Computed values

Compound, Symmetry, Method, Computed least direct gap [eV], measured
spinel CdFe2O4, Fd-3m, DFT (PBE), 0.55, "CdFe2O4 (alloy, Fd-3m): smallest direct gap 2.1 eV (film, 130 nm, optical absorption)"